First-principles data

At the MACE-MPA-0 (machine-learned potential) level, NaTaO3 (R3c) shows a volume of 12.3 Å³ per atom. In the lab, NaTaO3 (Pnma) shows a volume of 11.74 Å³/atom (diffraction).
According to r2SCAN, the (11-20) rhombohedral Ti4C3N surface (R-3m, #166) (6.0 Å thin film) has a density of states within about 0.2 eV of the Fermi level of 0.443 states/eV per atom.
At the MACE-MPA-0 (machine-learned potential) level, rhombohedral ordered Si2.5Ge0.5N4 (R-3m, #166) shows a volume of 8.7 Å³ per atom.
According to PET-MAD-S 1.6 (machine-learned potential), Zn3SeTe2 (C222) has a volume of 26.5 Å³ per atom.